Task: estimate the PBEsol result for LaY3Sb2Se2 (Pm) ((100) biaxial strain, ε∥ = -1.5%, ε⊥ = 0).
Answer: calculated band gap 0.00 eV

Task: estimate the HSE06 result for VRu2Cd (Fm-3m) (under 10 GPa).
Answer: calculated band gap 0.00 eV

Q: What does mBJ give for MgNiO2 (Pmmm)?
A: The calculated band gap is 4.63 eV.

Task: estimate the HSE06 result for Sn2SiGe4C (Cm).
Answer: calculated band gap 0.00 eV

Q: What does rVV10 give for Bi2Sb2SSeTe4 (Cm)?
A: The calculated band gap is 0.26 eV.

Q: What does PBEsol give for KBiO2 (C2/c)?
A: The calculated band gap is 1.69 eV.

In the lab, unstrained Na3PS4 (P-421c) shows a band gap of 4.05 eV (powder, UV-vis diffuse reflectance).
Q: What does optB88-vdW give for Na3PS4 (sodium tetrathiophosphate) (Pmn21) (lattice fixed to that of Ag3PS4)?
A: The calculated band gap is 2.53 eV.

Q: What does r2SCAN give for CoNi2Ga (P4/mmm) (-3% uniaxial strain along [001])?
A: The calculated band gap is 0.00 eV.

Task: estimate the HSE06+D3(BJ) result for BiIn3S2Te4 (R3m).
Answer: calculated band gap 0.25 eV

Task: estimate the HSE06 result for PNO (Cc) (+1.5% biaxial strain in the (001) plane).
Answer: calculated band gap 6.68 eV

Task: estimate the evGW@r2SCAN result for MgZn3Se2Te2 (P3m1).
Answer: calculated band gap 2.29 eV

Experimentally, GeO2 (P42/mnm) has a band gap of 4.68 eV (rutile, 10 K, optical absorption).
Q: What does r2SCAN give for rutile germanium(IV) oxide?
A: The calculated band gap is 2.40 eV.

Q: What does HSE06 give for PdPtB2 (I-4m2) (under 4.5 GPa)?
A: The calculated band gap is 0.00 eV.

When Al0.4Ga0.6N (alloy, wurtzite, P63mc) is measured, the band gap is 4.22 eV (film, 295 K, optical transmission).
Q: What does LDA give for Ga3Al2N5 (Imm2)?
A: The calculated band gap is 2.48 eV.

Q: What does SOGGA give for BaSr5SSe3Te2 (Cm) (-2.4% uniaxial strain parallel to [100])?
A: The calculated band gap is 1.53 eV.

Task: estimate the r2SCAN result for Mg3Sc4Hf (P4/mmm).
Answer: calculated band gap 0.00 eV

Q: What does PBEsol give for YTi2TaO8 (I-4m2) (lattice fixed to that of LaTi2TaO8)?
A: The calculated band gap is 2.66 eV.

Task: estimate the r2SCAN0 result for In4AsPSb2 (Cm) (sheared by +2.4% between the [010] and [100] axes) (remark: doubtful: the step to a band edge, which was taken from another method's bands, may not hold here).
Answer: calculated band gap 1.21 eV

Task: estimate the HSE06 result for Sr5SSe4 (I4/mmm) (under 1 GPa).
Answer: calculated band gap 3.07 eV

Task: estimate the HISS result for NaBrCl2 (R-3m) (remark: doubtful: it relaxed to a cell whose proportions differ from the given one's by over 8%).
Answer: calculated band gap 3.93 eV

Q: What does PBEsol give for Fe2CoGe (P4/mmm) (+0.5% biaxial strain in the (100) plane)?
A: The calculated band gap is 0.00 eV.

Q: What does LDA give for ScHfC2 (P63/mmc)?
A: The calculated band gap is 0.00 eV.

Q: What does HSE06 give for GaAl4N5 (Immm) (under 9 GPa)?
A: The calculated band gap is 4.84 eV.

Q: What does HSE06 give for CaRh3Ga2 (P6/mmm)?
A: The calculated band gap is 0.00 eV.

Task: estimate the optB88-vdW result for Y2RhPd (Fm-3m).
Answer: calculated band gap 0.00 eV

Task: estimate the LDA result for InAt3 (C2/m).
Answer: calculated band gap 0.65 eV

Q: What does optB88-vdW give for RbIrS2 (R-3m)?
A: The calculated band gap is 1.16 eV.

Q: What does HSE06 give for TaNb4Mo (Cmmm) (+2% strain along the [100] axis, no transverse cell relaxation)?
A: The calculated band gap is 0.00 eV.

Task: estimate the r2SCANh result for CaSO4 (Pmn21).
Answer: calculated band gap 7.68 eV

Task: estimate the HSE06 result for PbSn (R-3m) (-3% uniaxial strain parallel to [1-100]).
Answer: calculated band gap 0.00 eV

Q: What does HSE06 give for TaWMo4 (P-3m1)?
A: The calculated band gap is 0.00 eV.

Task: estimate the HSE06 result for TiNbRu3Ga (Amm2) (+3% uniaxial strain along [001], other dimensions held).
Answer: calculated band gap 0.00 eV